Simulation summary

Task: estimate the PBEsol result for ferroelectric lithium metatantalate [R3c, rhombohedral].
Answer: theoretical bandgap energy 3.75 eV
When it is measured, the band gap is 4.5 eV (UV absorption edge).

Task: estimate the r²SCAN+rVV10 result for a sheet of ScSbSeTe2.
Answer: valence band maximum below the vacuum level 5.34 eV

Task: estimate the PBEsol result for the (010) surface of ordered Mg0.4Zn0.6Te [R3m, rhombohedral] (film 8.7 angstroms in thickness).
Answer: surface energy 0.30 J/m2

Task: estimate the PBEsol result for V2InC [P6_3/mmc, hexagonal] ((0001) biaxial strain ε_∥ = +1.5%, ordered-cell indexing).
Answer: a 3.029 Å and lattice constant c 13.32 Å

Q: What does LDA give for NbCoPb [F-43m, cubic] (remark: doubtful)?
A: The mean electronic dielectric constant ε_∞ is 25.70.

Q: What does PBE give for a neutral vacant Y site (VY) in LaYAl2O6 [R32, rhombohedral] (40-atom supercell)?
A: The net spin magnetic moment per cell is 2.997 Bohr magnetons and the largest local spin magnetic moment μ_spin is 0.269 Bohr magnetons.

Task: estimate the PBEsol result for RuIr [P4/mmm, tetragonal].
Answer: a 2.683 Å and lattice constant c 3.805 Å

Q: What does PBEsol give for the (100) surface of RuNi3 [Pmmn, orthorhombic] (film 8.2 angstroms in thickness)?
A: The DOS within ~0.2 eV of E_F is 1.715 states/eV per atom.

Task: estimate the HSE06 result for the (110) surface of zincblende cadmium(II) oxide (film 10.9 angstroms in thickness).
Answer: electron affinity (EA) 5.06 eV

Q: What does MACE-MPA-0 (machine-learned potential) give for A-type yttrium(III) oxide [P-3m1, trigonal]?
A: The V/N is 13.9 Å³ per atom.
In the lab, Y2O3 (Ia-3) shows a volume of 14.87 Å³/atom (diffraction).

Task: estimate the rSCAN result for Ga substituting for B in AlB2-type HfB2 [P6/mmm] (1 in 16).
Answer: DOS within ~0.4 eV of E_F 0.100 states/eV per atom

Task: estimate the PBE result for the (11-20) surface of ordered Si0.5Ge0.5 [R3m, rhombohedral] (9.9 Å layer with hydrogen surface passivation).
Answer: film thickness t between the outermost non-hydrogen atom centers 7.939 Å and closest contact distance among atoms other than hydrogen 2.363 Å

Task: estimate the LDA result for the (001) surface of rutile-type iridium dioxide (film 6.4 angstroms in thickness).
Answer: surface energy 3.18 J/m2

Q: What does PBE give for a neutral vacant Zn site (VZn) in Mg2CdZnO4 [P4mm, tetragonal] (32-atom supercell)?
A: The average outward movement of the atoms coordinating the defect site is 0.173 Å and the greatest distance moved by any host atom is 0.199 Å.

Task: estimate the PBE result for an Al dopant on a Cu site (AlCu) in cupric bromide [C2/m, monoclinic] (doped with 25% aluminum and biaxially strained by -0.8% in the (001) plane) (remark: doubtful: the average over energy may be far from the value at the Fermi level itself, and can even change the other way).
Answer: DOS within ~0.4 eV of E_F 0.524 states/eV per atom

Q: What does PBE give for the (11-20) surface of NaCu4Sb2 [R-3m, rhombohedral] (film 4.3 angstroms in thickness)?
A: The surface energy is 0.65 J/m2.

Q: What does PBEsol give for alpha-GeSe [Pnma]?
A: The theoretical bandgap energy is 0.56 eV.
As measured, it has a band gap of 1.08 eV (powder, optical reflectance).

Task: estimate the PBE result for the (0001) surface of A-type scandium(III) oxide (film 11.1 angstroms in thickness).
Answer: valence band maximum below the vacuum level 6.96 eV

Task: estimate the rev-vdW-DF2 result for In substituting for Mo in TaMoSe4 [P-6m2] (1 in 4).
Answer: energy of substitution 3.92 eV

Task: estimate the HSE06@PBE result for the (11-20) surface of NaTaN2 [R-3m, rhombohedral] (film 9.3 angstroms in thickness).
Answer: theoretical bandgap energy 2.62 eV

Q: What does PBE+D3(BJ) give for a nanosheet of 1T-platinum(IV) selenide (3-layer)?
A: The WF is 4.70 eV.

Q: What does PBEsol give for the (10-10) surface of In3AsSb2 [P-3m1] (7.1 Å film) (remark: doubtful)?
A: The DOS within ~0.2 eV of E_F is 0.376 states/eV per atom.

Q: What does r2SCAN give for the (111) surface of L12 Fe3Ga [Pm-3m] (4.2 Å film)?
A: The DOS within ~0.2 eV of E_F is 0.785 states/eV per atom, the spin polarization around the Fermi energy is -57.06 % and the largest local spin magnetic moment μ_spin is 2.885 Bohr magnetons.

Task: estimate the LDA result for cubic scandium mononitride.
Answer: DOS within ~0.2 eV of E_F 0.029 states/eV per atom